Calculated properties

BaIr₂BAs (I4mm, tetragonal) / r2SCAN-L / density of electronic states g(E) within roughly 0.2 eV on either side of the Fermi level 0.295 states/eV per atom
Cr₂CoB₂ (P4/mbm, tetragonal) / BEEF-vdW (remark: doubtful: it includes the strain energy of another functional's geometry) / formation energy per atom -0.37 eV per atom
Li14Mn2O9 (P-3) / N12 (remark: doubtful: it includes the strain energy of another functional's geometry) / formation energy per atom -1.63 eV per atom
cubic inverse perovskite Ca₃SiO, Bi on the Si site (Bi_Si), 1-in-7 replacement / hybrid DFT (HSE06) / calculated widest band gap in the vicinity of the Fermi level 0.514 eV / calculated ε(lowest unoccupied) − ε(highest occupied) 0.000 eV; vs experiment: undoped Ca3SiO (Pnma): band gap 0.87 eV (powder, diffuse reflectance)
Na2NiPbO4 (P2/m) / LDA+U / largest on-site spin moment 1.678 μB
TiTaNb₂C₃ (R3m, rhombohedral), (112̄0) face, t_film = 6.2 Å / HSE03 / electron work function 3.46 eV
Rb₂AgNbS₄ (Fddd, orthorhombic), (010) face, t_film = 16.9 Å / r2SCAN+D3(BJ)-ATM / VBM depth below vacuum 5.04 eV
YSc₂N₃ (P4/nmm, tetragonal), (100) face, t_film = 8.2 Å / DFT (r2SCAN) / VBM depth below vacuum 2.83 eV
D019 WIr₃ (P6₃/mmc, hexagonal), (101̄0) face, t_film = 19.0 Å / r2SCAN+D3(BJ)-ATM / electron work function 5.08 eV
Pt8Ni (I4/mmm), (100) surface, 12.3 Å film / hybrid DFT (HSE06) (remark: doubtful) / electron work function 5.05 eV
Cu₂ZnGeTe₄ (I4̄2m, tetragonal), Sn on the Ge site (Sn_Ge), 1-in-4 replacement / DFT (PBEsol) / ΔE_sub -0.23 eV
Ti₂TaAlC₂ (P3̄m1, trigonal), P on the C site (P_C) (next to 3 Ta and 3 Ti), 1-in-16 replacement / DFT (PBEsol) (remark: doubtful) / ΔE_sub 1.75 eV